Task: estimate the HSE06 result for YNiSb [No. 194] (remark: without LO-TO splitting).
Answer: highest zone-center phonon 232 cm-1

Task: estimate the r2SCAN result for ZrAuIn [No. 186].
Answer: lowest optical phonon at the zone centre (negative if imaginary) 65.04 cm⁻¹

Q: What does HSE06 give for Fe$_{2}$Se$_{3}$ [No. 167] (remark: doubtful)?
A: The calculated smallest direct gap is 1.109 eV.

Task: estimate the HSEsol result for CuAlSn$_{2}$O$_{6}$ [No. 146] (at a pressure of 4 GPa).
Answer: volume 10 Å³/atom

Q: What does r2SCAN give for TaNbAg [No. 129]?
A: The volume is 18 Å³/atom.

Task: estimate the r2SCAN result for Sc6CuAuIn4 [I4/mmm] (-3% biaxial strain in the (001) plane).
Answer: lattice constant a 4.576 Å, lattice constant c 23.66 Å, density 6.633 g/cm³, mean distance to the nearest neighbour 2.977 Å, shortest distance from Sc to its first shell of neighbours 2.851 Å and longest distance from Sc to its first shell of neighbours 3.401 Å

Q: What does rev-vdW-DF2 give for PbF$_{4}$ [No. 139] (+1.5% equibiaxial strain in (001))?
A: The calculated band gap is 1.9 eV.

Measurements on unstrained ZrS (P4/nmm) find a volume of 19.88 Å³/atom (diffraction).
Q: What does PBEsol give for ZrS [No. 129] (+1.6% equibiaxial strain in (110))?
A: The volume is 18 Å³/atom.